With GGA-PBE, we obtain for nickel an elastic modulus C12 of 158.1 GPa, an elastic modulus C44 of 129.5 GPa and a highest spin magnetic moment among all atomic sites of 0.628 Bohr magnetons. In experiments on Ni (Fm-3m), the C12 is 150 GPa (10 MHz pulse-echo), the C44 is 125 GPa (single crystal, 300 K) and the ordered moment is 0.6 μB (for Ni, reduced to saturation at 0 K).
Calculations on Co (space group Fm-3m) with GGA-PBE yield an elastic modulus C12 of 171.3 GPa, an elastic modulus C44 of 144.2 GPa, a highest spin magnetic moment among all atomic sites of 1.669 Bohr magnetons, a ν (Hill average) of 0.294, a vL (polycrystal) of 6.196 km s⁻¹ and a vt (polycrystal) of 3.349 km s⁻¹. Measurements on it find a C12 of 160 GPa (298 K), a C44 of 92 GPa (298 K) and a Poisson's ratio of 0.337 (β (fcc), 298 K). Measurements on Co (P63/mmc) find a transverse speed of sound of 3000 m/s. Measurements on Co (cubic close-packed (fcc), nanocrystalline, Fm-3m) find an ordered moment of 1.8 μB (film, 21.6 nm, for Co, 300 K, SQUID magnetometry). Measurements on Co (hcp, P63/mmc) find a longitudinal speed of sound of 5798 m/s (polycrystal).
Calculations on ferrite (iron) with GGA-PBE yield an elastic modulus C12 of 150.5 GPa, an elastic modulus C44 of 106.0 GPa, a highest spin magnetic moment among all atomic sites of 2.208 Bohr magnetons, a ν (Hill average) of 0.304, a vL (polycrystal) of 6.176 km s⁻¹ and a vt (polycrystal) of 3.278 km s⁻¹. When it is measured, the C12 is 141 GPa (α, single crystal), the C44 is 116 GPa (bcc, 250 K), the ordered moment is 2.2 μB (for Fe, by neutron scattering), the Poisson's ratio is 0.29 (Armco iron), the longitudinal speed of sound is 5.85 km/s (293 K, isotropic solid) and the transverse speed of sound is 3240 m/s, or 3.24 km/s (298 K, Armco iron).